{"formula": "HfTiV4", "sg": "F-43m", "xc": "HISS+SOC", "atomic volume [Å³/atom]": 15.3}
{"formula": "cubic ZrAgZn₂", "sg": "Fm-3m, no. 225", "xc": "DFT (PBEsol)", "atomic volume [Å³/atom]": 16.2}
{"formula": "half-Heusler CoNbSb", "xc": "MS2", "atomic volume [Å³/atom]": 17.1}
{"formula": "Ag4CaAs2", "sg": "R-3m", "xc": "DFT (PBEsol)", "atomic volume [Å³/atom]": 19.0}
{"formula": "cubic TiRhAs", "sg": "F-43m, no. 216", "xc": "r²SCAN+rVV10", "atomic volume [Å³/atom]": 16.6, "measured": "TiRhAs (Pnma): volume = 14.88 Å³/atom (diffraction)"}
{"formula": "orthorhombic Ta₅Pt", "sg": "Cmmm, no. 65", "xc": "DFT (PBEsol)", "atomic volume [Å³/atom]": 17.1}
{"formula": "monoclinic GaOCl", "sg": "P2₁/m, no. 11", "xc": "r²SCAN+D3(BJ)", "atomic volume [Å³/atom]": 18.2}
{"formula": "rhombohedral KBr₂", "sg": "R-3m, no. 166", "xc": "optPBE-vdW", "atomic volume [Å³/atom]": 44.1}